{"formula": "Cu3AsS4", "sg": "P-43m", "case": "(111) in-plane biaxial strain of -2%", "xc": "PET-MAD-S 1.6 (machine-learned potential)", "volume [Å³/atom]": 17.8, "experimental value": "unstrained Cu3AsS4 (Pmn21): volume 18.46 Å³/atom (diffraction)"}
{"formula": "C2H6Mg", "sg": "P21/c", "xc": "r²SCAN+D3(BJ)-ATM+SOC", "energy of formation [eV/atom]": -0.11}
{"formula": "V2Al", "sg": "I4/mcm", "xc": "HSEsol", "density of states within about 0.2 eV of the Fermi level [states/eV per atom]": 0.334, "spin polarisation near the Fermi level [%]": 14.71, "largest spin moment on one atom [μB]": 0.491}
{"formula": "MgHg2Se3", "sg": "P-3m1", "xc": "PET-OMAD-S (machine-learned potential)", "energy of formation [eV/atom]": -0.44}
{"formula": "CoCu2", "sg": "P-3m1", "case": "+1.5% biaxial strain in the (0001) plane", "xc": "PET-OMat-S (machine-learned potential)", "energy relative to the unstrained cell [meV/atom]": 5.124, "mean in-plane stress, positive in tension [GPa]": 4.631}
{"formula": "K2NaZrOF5", "sg": "I4mm", "xc": "SCAN+rVV10", "remark": "doubtful: it includes the strain energy of another functional's geometry", "energy of formation [eV/atom]": -3.41}
{"formula": "Ti4SnSiN2", "sg": "P-6m2", "xc": "r2SCAN", "calculated band gap [eV]": 0.00}
{"formula": "Gd2MoO6", "sg": "I-42m", "xc": "PBEsol", "lattice constant a [Å]": 4.101, "lattice constant c [Å]": 15.53, "density [g/cm³]": 6.439, "mean distance to the nearest neighbour [Å]": 2.004}